{"formula": "Nb5Pt2Ta3", "sg": "Amm2, #38", "xc": "DFT-LDA", "volume [Å³ per atom]": 16.6}
{"formula": "AuCsMgSSe", "sg": "C2/m, #12", "xc": "MACE-MPA-0 (machine-learned potential)", "volume [Å³ per atom]": 30.7}
{"formula": "Hg4S2SeTe", "sg": "C2/m", "xc": "DFT-LDA", "volume [Å³ per atom]": 22.2}
{"formula": "Cu3SSe2TaTe", "sg": "Cm, #8", "xc": "optB88-vdW", "volume [Å³ per atom]": 23.7}
{"formula": "Ba2MgAl2As4", "sg": "C2/m", "xc": "GGA-PBEsol", "volume [Å³ per atom]": 24.9}
{"formula": "GeSi5C6", "sg": "P3m1", "xc": "GFN1-xTB (tight binding)", "volume [Å³ per atom]": 11.4}
{"formula": "Bi4ClI3S4", "sg": "P3m1, #156", "xc": "r2SCAN+D3(BJ)", "volume [Å³ per atom]": 32.1}
{"formula": "N3RuTiW", "sg": "P-6, #174", "xc": "MS-B86bl", "volume [Å³ per atom]": 9.9}
{"formula": "stannite Cu2GeTe4Zn", "xc": "r²SCAN", "volume [Å³ per atom]": 27.2}
{"formula": "AlIn5As6", "sg": "P-31m", "xc": "MS1", "volume [Å³ per atom]": 22.4}
{"formula": "IrMnNbRu", "sg": "F-43m, #216", "case": "biaxially strained by +1% in the (111) plane", "xc": "PET-OMat-S (machine-learned potential)", "volume [Å³ per atom]": 15.5}
{"formula": "AsPSc2Se8", "sg": "P1, #1", "xc": "r2SCAN+D3(BJ)", "volume [Å³ per atom]": 25.3}
{"formula": "HfSi4W2Zr", "sg": "Pm, #6", "xc": "r2SCAN+SOC", "volume [Å³ per atom]": 15.7}
{"formula": "AlBa2Ga3O8", "sg": "P1, #1", "xc": "GGA-PBEsol", "volume [Å³ per atom]": 15.4}
{"formula": "Ga3BN4", "sg": "P-43m", "xc": "r2SCAN+D3(BJ)", "volume [Å³ per atom]": 9.9}
{"formula": "AlHg2NaS4", "sg": "I-42m, #121", "xc": "OFR2", "volume [Å³ per atom]": 23.9}
{"formula": "CsO4I", "sg": "I41/amd", "xc": "GGA-PBEsol", "volume [Å³ per atom]": 22.0, "measured": "CsO4I (Pnma): volume 21.20 Å³/atom (diffraction)"}
{"formula": "CoSb3", "sg": "Im-3, #204", "case": "1.5 GPa", "xc": "AM05", "volume [Å³ per atom]": 22.2, "measured": "CoSb3 (Im-3) at ambient pressure: volume 23.05 Å³/atom (diffraction)"}
{"formula": "VRh2Sn", "sg": "I4/mmm", "xc": "GGA-PBEsol", "volume [Å³ per atom]": 14.8, "measured": "volume 15.04 Å³/atom (diffraction)"}
{"formula": "Nb4Rh4SbSn3", "sg": "P-43m, #215", "xc": "GGA-PBEsol", "volume [Å³ per atom]": 19.2}
{"formula": "NiPt3Si8", "sg": "Pm-3m, #221", "xc": "HSE", "volume [Å³ per atom]": 15.2}
{"formula": "BaGa2In2", "sg": "I4/mmm, #139", "case": "biaxially strained by +3.6% in the (110) plane", "xc": "PET-MAD-S 1.6 (machine-learned potential)", "volume [Å³ per atom]": 27.1}
{"formula": "Cu2GeHgS2Te2", "sg": "C2, #5", "xc": "LC-ωPBE", "volume [Å³ per atom]": 23.0}
{"formula": "AsAuSr2", "sg": "R3m, #160", "xc": "GGA-PBEsol", "volume [Å³ per atom]": 31.8}